{"formula": "tetragonal NaMnGe", "sg": "P4/nmm", "xc": "r2SCAN", "rigidity modulus [GPa]": 19, "elastic modulus [GPa]": 48}
{"formula": "orthorhombic CuMnTeO₄F₂", "sg": "Pna2₁", "xc": "r2SCAN+U", "volume [Å³ per atom]": 12.0}
{"formula": "cubic MgTe", "sg": "Pm-3n", "xc": "HSE06", "computed Eg^dir [eV]": 3.03, "computed Eg (with SOC) [eV]": 2.91, "measured": "MgTe (F-43m): band gap 3.6 eV; MgTe (zincblende, F-43m): band gap 3.4 eV (direct, low temperature)"}
{"formula": "hexagonal MnFeAl", "sg": "P6₃/mmc", "case": "(10-12) slab", "xc": "r2SCAN", "work function φ [eV]": 4.28}
{"formula": "hexagonal FeCoAs", "sg": "P-62m", "xc": "r2SCAN", "magnetic moment per atom [Bohr magnetons per atom]": 0.00}
{"formula": "orthorhombic Ca₃Ag₄Si₃", "sg": "Amm2", "xc": "r2SCAN", "formation energy from the elements [eV atom⁻¹]": -0.38}
{"formula": "triclinic La₄MgMo₂O₁₂", "sg": "P-1", "xc": "r2SCAN+U", "bulk modulus B0 [GPa]": 107}
{"formula": "trigonal Cu₃FeSc₃RhO₉", "sg": "P3m1", "xc": "r2SCAN+U", "volume [Å³ per atom]": 12.2}
{"formula": "tetragonal W₂MnB₂", "sg": "P4/mbm", "case": "double counting: fixed, kelvin: 600", "xc": "PBEsol+DMFT at 600 K with a fixed double counting, paramagnetic", "DMFT bandgap Eg in the PM phase [eV]": 0.0, "long-lived local magnetic moment (DMFT) [Bohr magnetons]": 1.90, "instantaneous local moment from dynamical mean-field theory [Bohr magnetons]": 2.53}
{"formula": "monoclinic FeScSb₂O₆", "sg": "Pc", "xc": "r2SCAN+U+rVV10", "volume [Å³ per atom]": 13.9}
{"formula": "ScV3O6", "sg": "P1", "xc": "r2SCAN+U", "rigidity modulus [GPa]": 87, "elastic modulus [GPa]": 230}
{"formula": "triclinic CoGaSn₂Sb₃", "sg": "P-1", "xc": "r2SCAN+rVV10", "volumetric mass density [g cm⁻³]": 6.54, "decomposition energy (negative if stable) [meV/atom]": 152, "cohesive energy Ec [eV atom⁻¹]": 3.31, "density of states at the Fermi level [per eV per atom]": 0.11}
{"formula": "Cs7LiGe8", "sg": "Pa-3", "xc": "HSE06", "computed Eg^dir [eV]": 1.80}
{"formula": "tetragonal YFe₂GeSi", "sg": "I4mm", "xc": "r2SCAN", "formation energy from the elements [eV atom⁻¹]": -0.53}
{"formula": "trigonal Sr₄FeCuZn₂Ge₄", "sg": "P3m1", "xc": "r2SCAN", "magnetic moment per atom [Bohr magnetons per atom]": 0.00}
{"formula": "cubic CaF₂", "sg": "Fm-3m", "xc": "r2SCAN", "formation energy from the elements [eV atom⁻¹]": -4.25, "measured": "formation enthalpy -1228 kJ/mol (298 K)"}
{"formula": "CsGa3Te8Cl12", "sg": "P1", "case": "no spin", "xc": "r2SCAN+rVV10", "volume [Å³ per atom]": 32.4}
{"formula": "orthorhombic AgScIr₂O₆", "sg": "Pnma", "xc": "r2SCAN", "volumetric mass density [g cm⁻³]": 8.89, "decomposition energy (negative if stable) [meV/atom]": 172, "cohesive energy Ec [eV atom⁻¹]": 5.22}
{"formula": "Mn2Ga6P", "sg": "Cmm2", "xc": "r2SCAN", "volumetric mass density [g cm⁻³]": 5.91, "decomposition energy (negative if stable) [meV/atom]": 55, "cohesive energy Ec [eV atom⁻¹]": 3.18, "density of states at the Fermi level [per eV per atom]": 0.25}
{"formula": "monoclinic WNF", "sg": "P2₁/c", "xc": "r2SCAN+rVV10", "volumetric mass density [g cm⁻³]": 9.64, "decomposition energy (negative if stable) [meV/atom]": 4, "cohesive energy Ec [eV atom⁻¹]": 6.17}
{"formula": "rhombohedral LiRuO₃", "sg": "R-3", "xc": "r2SCAN", "bulk modulus B0 [GPa]": 84}
{"formula": "rhombohedral Ni₇(TeO₃)₆Cl₂", "sg": "R-3", "xc": "r2SCAN+U", "volume [Å³ per atom]": 14.8, "measured": "volume 14.63 Å³/atom (293 K, diffraction)"}
{"formula": "Li2NiP4O12", "sg": "Pnma", "xc": "HSE06", "volume [Å³ per atom]": 11.6}
{"formula": "monoclinic LuMoO₄F", "sg": "P2₁/c", "xc": "HSE06", "computed VBM–CBM gap [eV]": 5.40}
{"formula": "rhombohedral AlSn₃Sb₃", "sg": "R3m", "xc": "r2SCAN+rVV10", "magnetic moment per atom [Bohr magnetons per atom]": 0.00}
{"formula": "PdTiO3", "sg": "R-3", "xc": "r2SCAN+U", "rigidity modulus [GPa]": 67, "elastic modulus [GPa]": 180}
{"formula": "triclinic CsBaSi₂NH₆F₂₂", "sg": "P1", "xc": "r2SCAN", "rigidity modulus [GPa]": 4, "elastic modulus [GPa]": 11}
{"formula": "monoclinic CoIr₂S₅", "sg": "C2/c", "xc": "r2SCAN+rVV10", "remark": "the magnetic order is undecided", "max. atomic moment [Bohr magnetons]": 1.35, "saturation magnetization [T]": 0.09, "magnitude of the spin polarisation P at the Fermi energy [%]": 91, "E(lowest non-FM order) − E(FM) [meV per magnetic atom]": 3}
{"formula": "Cr2IrSe5", "sg": "C2/m", "xc": "r2SCAN+rVV10", "formation energy from the elements [eV atom⁻¹]": -0.58}
{"formula": "tetragonal TiTaCr", "sg": "P4/nmm", "xc": "r2SCAN", "volume [Å³ per atom]": 15.9}
{"formula": "La3Cu2In3", "sg": "P-62m", "case": "(20-21) surface", "xc": "r2SCAN", "specific surface energy [J m-2]": 0.88}
{"formula": "orthorhombic Mn₂Si₃O₈", "sg": "P222₁", "xc": "r2SCAN", "volumetric mass density [g cm⁻³]": 2.98, "decomposition energy (negative if stable) [meV/atom]": 38, "cohesive energy Ec [eV atom⁻¹]": 5.98}